## triclinic Cd₄Zn₂Se₂Te₃S in #1, (100) plane strained biaxially by +2%
DFT-PBEsol results
lowest ω_opt(Γ) (< 0 if imaginary): 34.91 cm^-1

## hcp ruthenium, -3% uniaxial strain parallel to [11-20]
GFN1-xTB (tight binding) results
volume: 13.8 Å³/atom
expt.: unstrained Ru (P63/mmc): volume 13.55 Å³/atom (diffraction)

## tetragonal Y₃Pt₂Zn in #123
DFT-HSE06 results
electronic density of states near the Fermi level (within about 0.2 eV): 0.497 states/eV per atom

## rhombohedral MgZn₃S₂Te₂ in #160, using the CdZn₃S₂Te₂ cell parameters
SCAN0 results
computed band gap Eg: 2.29 eV

## rhombohedral Y₆MoO₁₂ in #148
HLE17 results
remark: doubtful
hole eff. mass (directional harmonic avg.): 2.534 m_e

## orthorhombic strontium peroxide in #63, +2.25% uniaxial strain parallel to [001]
DFT (LDA) results
orientationally averaged electronic relative permittivity εr,∞: 2.884
direction-averaged n(0): 1.698

## InAlTe2 in C2/m
HSEsol results
computed band gap Eg: 0.00 eV

## CsPSSe2 in Immm, -0.8% uniaxial strain along [100]
DFT-HSE06 results
lowest ω_opt(Γ) (< 0 if imaginary): 28.96 cm^-1

## tetragonal NbTiGe in #139, using the HfTiGe cell parameters
HSE12s results
remark: without LO-TO splitting
maximum zone-center phonon frequency (no LO-TO splitting): 354 cm^-1

## monoclinic HfSnGe₂O₈ in #10
PET-OMat-S (machine-learned potential) results
remark: without LO-TO splitting
maximum zone-center phonon frequency (no LO-TO splitting): 769 cm^-1

## tetragonal In₃GaSb₄ in #115
DFT (LDA) results
E_form: -0.11 eV/atom

## rhombohedral selenium in #148
r2SCAN+D3(BJ) results
lowest ω_opt(Γ) (< 0 if imaginary): 73.04 cm^-1
mean phonon thermal conductivity κph at a temperature of 300 K: 0.945 W/(m·K)
orientation-averaged phonon thermal conductivity at 300 K for isotopically pure material: 0.962 W/(m·K)
expt.: Se (hexagonal, P3121): thermal conductivity 0.02 W/(cm K), or 2 W/(m K) (300 K)

## orthorhombic Mg₃CdO₄ in #65
SevenNet-0 (machine-learned potential) results
E_form: -2.24 eV/atom

## monoclinic sulfur trioxide in #14, [001]–[010] shear strain: +4.5%
SevenNet-l3i5+D3(BJ) (machine-learned potential) results
lowest ω_opt(Γ) (< 0 if imaginary): 35.54 cm^-1

## Zr4N3O in Cmmm
DFT-HSE06 results
lowest ω_opt(Γ) (< 0 if imaginary): 157.0 cm^-1

## rhombohedral Na₂MoBr₆ in #148
HSE12s results
total magnetic moment per atom: 0.22 μB per atom